Calculated properties

At the DFT-PBE level, the tin hafnium oxide SnHfO4 [I41md] shows a theoretical minimum direct energy gap of 2.070 eV.
At the HSE06@PBE level, a sheet of Mo3S5Te (both in-plane lattice constants changed by +1%) (remark: doubtful) shows an electron affinity χ of 3.3 eV.
At the PBE+D3 level, β-GaS [P63/mmc] (-2.25% biaxial strain in the (0001) plane, other dimensions held) shows a lowest zone-centre optic mode frequency (negative when imaginary) of 24.08 cm^-1.
According to DFT-PBE, Sr2TiCrTe6 [P-3m1] has a formation energy from the elements of -0.8 eV per atom.
According to DFT-PBEsol, the nickel aluminum germanide Ni9Al2Ge [P4/mmm] has a lowest zone-centre optic mode frequency (negative when imaginary) of 111.5 cm^-1.
According to DFT-PBEsol, LaCuOS [P4/nmm] (+3% strain along the [110] axis, no transverse cell relaxation) has an ε(0) of 24.
According to AM05, Ti2Ni intermetallic [Fd-3m] (pressure: 3 GPa) (remark: doubtful: the average over energy may be far from the value at the Fermi level itself, and can even change the other way) has a DOS near EF (about ±0.4 eV) of 1.460 states/eV per atom.
At the DFT-PBEsol level, the lithium copper oxide LiCuO [I4/mmm] shows a V/N of 11 A^3/atom. In the lab, LiCuO (I4/mmm) shows a volume of 11.50 Å³/atom (diffraction).
According to DFT-PBE, the indium selenide InSe [Pnnm] has a mass per unit volume of 5.589 g/cm³, a mean distance to the closest neighbouring atom of 2.675 Å, a lattice parameter a of 4.948 Å, a b lattice parameter of 11.12 Å, a lattice parameter c of 4.186 Å and an average distance from the Se site to its 3 nearest neighbors of 2.704 Å. In the lab, InSe (phase not stated) shows a density of 5.55 g/cm³.
At the SevenNet-l3i5 (machine-learned potential) level, the copper iron selenide CuFe5Se6 [P-3m1] shows a G_VRH of 17.49 GPa, an aggregate Young's modulus Y (VRH) of 49.29 GPa, an elastic stiffness coefficient c11 of 131.2 GPa, an elastic stiffness coefficient c12 of 83.53 GPa, an elastic stiffness coefficient c13 of 61.98 GPa and an elastic stiffness coefficient c33 of 137.6 GPa.
At the DFT-PBE level, Ti [P6/mmm] (at 3 GPa) shows a DOS near EF (about ±0.2 eV) of 0.968 states/eV per atom, a directionally averaged bare plasma frequency of 3.162 eV, a Drude ħω_p (ab-plane component) of 3.136 eV, a Drude plasma energy ħω_p along the c axis of 3.212 eV, a (ρλ)_avg over directions of 14.37 10⁻¹⁶ Ω m² and a resistivity–mean free path product in the basal plane of 13.83 10⁻¹⁶ Ω m². Measurements on Ti (P63/mmc) at ambient pressure find a plasma energy of 2.52 eV (Drude fit by eye to infrared optical constants).
At the DFT-PBE level, zinc-blende GaN [F-43m] (+0.75% uniaxial strain along [001]) shows a lowest zone-centre optic mode frequency (negative when imaginary) of 510.5 cm^-1, a one-third of the trace of the high-frequency dielectric tensor of 6.155 and a long-wavelength refractive index n∞ averaged over polarisation directions of 2.481. In experiments on unstrained GaN (zinc blende, F-43m), the electronic permittivity is 5.35 (single crystal, 300 K) and the refractive index is 2.3 (infrared).
According to GFN1-xTB (tight binding), ordered Si0.5Ge0.125Sn0.375 [P2] ((001) biaxial strain, ε = -2%) has a V/N of 24 A^3/atom.
At the TPSS level, ordered MgS0.8Se0.2 [Imm2] shows an orientationally averaged effective hole mass (harmonic average) of 0.814 mₑ.
According to rSCAN, LiRhPtBi intermetallic [F-43m] (pressure: 6 GPa) has a theoretical band gap Eg of 0.0 eV.
According to PET-OMAD-S (machine-learned potential), CsCl-type PdBe has a formation energy from the elements of -0.6 eV per atom.
At the DFT (LDA) level, ordered Ba0.5Sr0.5Hf0.5Ti0.5O3 [F-43m] shows a theoretical minimum direct energy gap of 2.456 eV.
According to DFT (LDA), the nickel boride Ni2B [I4/mcm] ((100) biaxial strain, ε = +2%) has a DOS near EF (about ±0.2 eV) of 0.631 states/eV per atom.
According to vdW-DF-cx, Co2Ni intermetallic [Cm] has a DOS near EF (about ±0.2 eV) of 0.961 states/eV per atom, a spin polarisation near the Fermi level of -68.19 % and a largest atomic spin magnetic moment of 1.615 μ_B.
According to DFT-PBE, rock-salt CaO [Fm-3m] (+2% biaxial strain in the (001) plane) has a mass per unit volume of 3.193 g/cm³, a mean distance to the closest neighbouring atom of 2.394 Å, a minimum first-shell coordination distance d_min of Ca of 2.394 Å, a largest Ca–ligand distance in the first coordination shell of 2.468 Å and an εzz (z normal to the (001) plane) of -1.064 %. Experimentally, unstrained CaO (cubic, Fm-3m) has a density of 3.34 g/cm³ (298 K).
At the Stillinger-Weber (force field) level, CdZnS2 [P3m1] shows a V/N of 22 A^3/atom.
According to PBE+D3(BJ), AuGaSSe [P-3m1] has a DOS near EF (about ±0.2 eV) of 0.566 states/eV per atom.
According to MACE-MPA-0 (machine-learned potential), the niobium nickel silicide Nb7NiSi8 [Pm] has a lowest zone-centre optic mode frequency (negative when imaginary) of 60.49 cm^-1.
At the MACE-MPA-0 (machine-learned potential) level, the silver copper antimonide AgCu2Sb [P3m1] (uniaxial [11-20] strain of -0.75%) shows a V/N of 18 A^3/atom.